Calculated properties

Formula & Symmetry & System & Functional & V/N [Å^3/atom] & measured \\
\hline
TaMo$_{15}$ & No. 221 & - & r2SCAN+SOC & 16 & - \\
SrCaTi4O10 & P1 & - & MACE-MPA-0 (machine-learned potential) & 13 & - \\
Zr$_3$TaGa$_2$ & No. 164 & - & PET-OMat-S (machine-learned potential) & 19 & - \\
I6 Li2 Ti1 & P-31m & - & r2SCAN+D3(BJ) & 32 & - \\
AlB4N5 & I-4m2 & -1.5% biaxial strain in the (100) plane & DFT (r2SCAN) & 7 & - \\
Pt8Li & I4/mmm & - & DFT (LDA) & 14 & - \\
AlVO$_4$ (aluminum orthovanadate) & No. 63 & - & DFT (PBEsol) & 11 & - \\
Mo (molybdenum) & No. 225 & - & DFT (r2SCAN) & 16 & Mo (Im-3m): volume = 15.58 Å³/atom (diffraction) \\